First-principles data

- Si2CGe (Pmc2_1, #26), -1.5% biaxial strain in the (100) plane: AM05 cell volume per atom 15 Å³ per atom
- La2NiVO6 (R-3, #148), at 4.5 GPa: r2SCAN+rVV10 cell volume per atom 11 Å³ per atom
- Cd6S2SeTe3 (C2/m, #12): PET-OMat-S (machine-learned potential) cell volume per atom 25 Å³ per atom
- low quartz (SiO2): DFT-LDA cell volume per atom 11 Å³ per atom; vs expt.: volume = 12.58 Å³/atom (diffraction)
- Ti8Ge (I4/mmm), +1% uniaxial strain along [110]: DFT (PBEsol) cell volume per atom 16 Å³ per atom
- Sc6WO12 (R-3, #148), -1% uniaxial strain along [1-100]: HSE06 hybrid DFT cell volume per atom 11 Å³ per atom; vs expt.: unstrained Sc6WO12 (R-3): volume = 11.64 Å³/atom (diffraction)
- Mn4PdPtNi4 (P4/m, #83): HSE06 hybrid DFT (remark: doubtful: it relaxed to a cell whose proportions differ from the given one's by over 8%) cell volume per atom 14 Å³ per atom
- TlInF6 (R-3): DFT (PBEsol) cell volume per atom 16 Å³ per atom